When GaPS2Sc4 (P2/m, no. 10) is calculated with r2SCAN meta-GGA, the atomic volume is 19 Å³ per atom.
We ran rVV10 on Mo4SSe5Te2 (P1, no. 1) and found that its atomic volume is 22 Å³ per atom.
We ran HSE06 hybrid DFT on intermetallic YbHgSn (P6_3mc, no. 186) (biaxially strained by -2% in the (0001) plane) and found that its atomic volume is 26 Å³ per atom.
When Pd (Fm-3m) (-0.75% biaxial strain in the (111) plane) is calculated with MEAM (force field), the atomic volume is 15 Å³ per atom. As measured, unstrained Pd (Fm-3m) has a volume of 14.71 Å³/atom (diffraction).
We ran rev-vdW-DF2 on STeW (P-3m1, no. 164) and found that its atomic volume is 22 Å³ per atom.
When CsCl-type calcium monotelluride (under an applied pressure of 1.5 GPa) is calculated with r2SCAN meta-GGA, the atomic volume is 29 Å³ per atom. As measured, CaTe (Fm-3m) at ambient pressure has a volume of 31.93 Å³/atom (diffraction).
When GeP4SiZn2 (I-42m, no. 121) is calculated with DFT (PBEsol), the atomic volume is 19 Å³ per atom.
We ran DFT (PBEsol) on indium titanium aluminum antimonide (In3TiAl2Sb6) (Pmm2, no. 25) and found that its atomic volume is 32 Å³ per atom.
When iron copper nitride (FeCuN) (P4/nmm, no. 129) (under an applied pressure of 8 GPa) is calculated with SevenNet-l3i5 (machine-learned potential), the atomic volume is 10 Å³ per atom.
When MgZn5S6 (Pmm2) is calculated with r2SCAN meta-GGA, the atomic volume is 20 Å³ per atom.
When orthorhombic lanthanum indium oxide (Pnma, no. 62) (uniaxially strained by -2.25% along [100]) is calculated with r2SCAN meta-GGA, the atomic volume is 14 Å³ per atom. In the lab, unstrained LaInO3 (Pnma) shows a volume of 13.97 Å³/atom (295 K, diffraction).
When TiS2 (titanium disulphide) (Pa-3, no. 205) is calculated with HSE06 hybrid DFT, the atomic volume is 18 Å³ per atom. Experiment gives TiS2 (C2/m) a volume of 39.12 Å³/atom (diffraction).